Computed values

At the DFT-HSE06 level, a ZrSiC₂(112̄0) slab (#160) (4.9 Å thin film) shows a computed bandgap energy of 0.46 eV.
At the DFT-PBEsol level, the (010) surface of VGeSn (Fdd2) (4.5 Å film) shows a computed bandgap energy of 0.00 eV.
According to PBE0@PBE, rutile GeO₂ has a computed bandgap energy of 4.30 eV. Measurements on it find a band gap of 4.68 eV (rutile).
At the HSE03 level, the (100) surface of NaBiS2 (Fdd2) (8.1 Å film) shows a computed bandgap energy of 2.30 eV. When NaBiS2 (alloy, Fm-3m) is measured, the band gap is 1.4 eV (nanostructure, optical absorption).